Computed values

Compound & Space group & System & Method & Remark & Result & experimental value \\
\hline
monoclinic hafnium zirconate & P2$_{1}$/m, No. 11 & - & DFT (r2SCAN) & - & atomic volume 11.6 Å^3/atom & - \\
monoclinic indium silicide In$_{2}$Si & C2/m, No. 12 & - & DFT (LDA) & - & DOS near E$_{F}$ (about ±0.2 eV) 0.383 states/eV per atom & - \\
P-Ti$_{3}$AlC & - & +2.4% biaxial strain in the (001) plane & WC & - & DOS near E$_{F}$ (about ±0.2 eV) 0.679 states/eV per atom; average of the two in-plane principal stresses (tension taken as positive) 7.889 GPa & - \\
rhombohedral lithium lanthanum oxide LiLaO$_{2}$ & R-3m, No. 166 & - & hybrid DFT (HSE06) & - & lowest zone-centre optic mode frequency (negative when imaginary) 171.9 1/cm & - \\
trigonal Ta$_{4}$W$_{2}$Ti$_{3}$ intermetallic & P-3m1, No. 164 & - & DFT (r2SCAN) & - & atomic volume 17.1 Å^3/atom & - \\
Zr2Al & I4/mcm & +4.5% uniaxial strain along [100] & DFT (r2SCAN) & - & cell parameter along the c axis 5.393 angstrom; volumetric mass density 5.433 g/cm³; average nearest-neighbor distance 2.857 angstrom; minimum first-shell distance around Al 2.696 angstrom; maximum first-shell Al–neighbour separation r$_{max}$ 2.956 angstrom; mean transverse normal strain -1.459 % & unstrained Zr2Al (I4/mcm): a = 6.854, c = 5.501 Å (powder, X-ray diffraction); unstrained Zr2Al (phase not stated): density = 5.654 g/cm³ (X-ray density) \\
orthorhombic Zr$_{3}$HfTi$_{2}$Ge$_{2}$Si & Amm2, No. 38 & - & hybrid DFT (HSE06) & - & ΔE$_{f}$ -0.85 eV per atom & - \\
monoclinic gallium orthovanadate & C2/m, No. 12 & - & evGW0@r2SCAN & - & calculated E$_{g}$ 4.53 eV & - \\
cubic ScZrRhCu intermetallic & F-43m, No. 216 & +1.5% biaxial strain in the (001) plane & hybrid DFT (HSE06) & - & calculated E$_{g}$ 0.00 eV & - \\
tetragonal Cs$_{2}$CaCl$_{2}$I$_{2}$ & I4/mmm, No. 139 & +1.5% uniaxial strain along [100] & DFT (r2SCAN) & - & strain energy 0.889 meV/atom; applied uniaxial stress (σ > 0 for tension) 0.456 GPa & - \\
LaNbO4 & Cmc21 & - & TM & - & ΔE$_{f}$ -3.22 eV per atom & - \\
rhombohedral lead cadmium tin selenide Pb$_{2}$CdSnSe$_{4}$ & R3m, No. 160 & - & PET-OMat-S (machine-learned potential) & - & atomic volume 27.8 Å^3/atom & - \\
hexagonal CdZnSSe & P-6m2, No. 187 & - & hybrid DFT (HSE06) & - & ΔE$_{f}$ -0.57 eV per atom & - \\
rhombohedral Ag$_{2}$CaGeCl$_{6}$ & R3, No. 146 & - & DFT (r2SCAN) & doubtful & orientationally averaged effective hole mass (harmonic average) 2.070 m_0 & - \\
orthorhombic Al$_{4}$PAs$_{2}$Sb & Pmm2, No. 25 & - & r2SCAN+D3(BJ) & - & calculated E$_{g}$ 1.03 eV & - \\
cubic cesium lithium bromide Cs$_{3}$LiBr$_{4}$ & Pm-3m, No. 221 & - & DFT (LDA) & - & Debye temperature Θ$_{D}$ from the average sound velocity 132.3 K & - \\
Zr2InAl & I-4m2 & - & HISS+SOC & - & DOS near E$_{F}$ (about ±0.2 eV) 0.292 states/eV per atom; ⟨v$_{F}$⟩ 4.264 10⁵ m/s & - \\
hexagonal barium silicide & P6$_{3}$/mmc, No. 194 & - & DFT (LDA) & - & atomic volume 24.0 Å^3/atom & BaSi2 (P-3m1): volume = 25.20 Å³/atom (diffraction) \\
rhombohedral Ga$_{4}$PAs$_{3}$ & R3m, No. 160 & - & DFT (r2SCAN) & - & calculated min. direct gap 1.202 eV & Ga4PAs3 (alloy, F-43m): band gap = 1.72 eV (film, photoluminescence) \\
tetragonal La$_{4}$Ag$_{3}$Zn intermetallic & P4/mmm, No. 123 & at 8 GPa & DFT (LDA) & - & calculated E$_{g}$ 0.00 eV & - \\
rhombohedral molybdenum triboride & R-3m, No. 166 & +2.4% biaxial strain in the (0001) plane, other dimensions held & hybrid DFT (HSE06) & - & lowest zone-centre optic mode frequency (negative when imaginary) 246.8 1/cm & - \\
Ba3MoS6 & C2/m & - & DFT-PBEsol & without LO-TO splitting & highest-frequency Γ mode without LO–TO splitting 390 1/cm & - \\
tetragonal Ba$_{2}$AlO$_{3}$Br & P4/nmm, No. 129 & - & GW (G0W0@PBE) & - & calculated E$_{g}$ 4.54 eV & - \\
monoclinic strontium magnesium cobalt oxide Sr$_{3}$Mg$_{2}$CoO$_{6}$ & C2, No. 5 & - & hybrid DFT (HSE06) & - & magnetic moment 0.25 μB/atom & - \\
tetragonal BaMg$_{6}$In$_{2}$ intermetallic & P4/mmm, No. 123 & - & PET-OMat-S (machine-learned potential) & - & elastic stiffness c44 26.61 GPa; ν$_{H}$ 0.257; polycrystalline longitudinal elastic wave velocity v$_{l}$ 4.036 km/s; polycrystalline shear wave velocity 2.310 km/s; Debye temperature Θ$_{D}$ from the average sound velocity 254.6 K & - \\
BaOCl & C2/m & - & PBEsol+D3 & without LO-TO splitting & highest-frequency Γ mode without LO–TO splitting 828 1/cm & - \\
orthorhombic Ag$_{2}$CdGeS$_{2}$Se$_{2}$ & Fmm2, No. 42 & - & hybrid DFT (HSE06) & - & ΔE$_{f}$ -0.42 eV per atom & - \\
YHfZr & P3m1 & - & SevenNet-l3i5 (machine-learned potential) & - & atomic volume 26.0 Å^3/atom & - \\
rhombohedral CaSb$_{2}$S$_{4}$ & R-3m, No. 166 & - & BEEF-vdW & - & electron effective mass m* 0.31 m_0 & - \\
tetragonal lead cadmium tin telluride Pb$_{2}$CdSnTe$_{4}$ & P4mm, No. 99 & - & optB88-vdW & - & lowest zone-centre optic mode frequency (negative when imaginary) -48.88 1/cm & - \\
tetragonal lanthanum zinc nitride LaZnN & P4$_{2}$/mmc, No. 131 & - & MACE-MPA-0 (machine-learned potential) & - & atomic volume 17.8 Å^3/atom & - \\
cubic magnesium sulfide MgS$_{2}$ & Pa-3, No. 205 & +2% biaxial strain in the (001) plane & evGW@r2SCAN & - & calculated E$_{g}$ 4.67 eV & - \\